First-principles data

We ran GGA-PBEsol on CsPt3S4 [P6/mmm] and found that its atomic volume is 26.4 Å^3/atom.
We ran r²SCAN+rVV10 on Ag5AlTe4 [P1] and found that its atomic volume is 26.6 Å^3/atom.
We ran r²SCAN on Sr3MgAu5 [Pmmn] and found that its atomic volume is 26.4 Å^3/atom.
When Hf4TiN5 [I4/m] is calculated with r²SCAN, the atomic volume is 11.3 Å^3/atom.
When rock salt magnesium monosulfide is calculated with HSE06, the atomic volume is 17.5 Å^3/atom. When it is measured, the volume is 17.61 Å³/atom (diffraction).
When potassium bismuthate [R-3c] (no spin) is calculated with r²SCAN+rVV10, the atomic volume is 16.9 Å^3/atom.
When Sr2PN3 [Cmce] is calculated with r²SCAN+rVV10, the atomic volume is 14.3 Å^3/atom.
When Tl8Ge5O14 [R-3c] is calculated with r²SCAN, the atomic volume is 19.8 Å^3/atom.
We ran r²SCAN+rVV10 on LiAl2SbTe2 [Cmc2_1] and found that its atomic volume is 29.5 Å^3/atom.
When Sc2CuSi [Amm2] is calculated with r²SCAN+rVV10, the atomic volume is 18.1 Å^3/atom.
We ran r²SCAN on Pd2AuPb [P4/mmm] and found that its atomic volume is 17.8 Å^3/atom.
When Ti4VCrC6 [P2/m] is calculated with r²SCAN, the atomic volume is 9.7 Å^3/atom.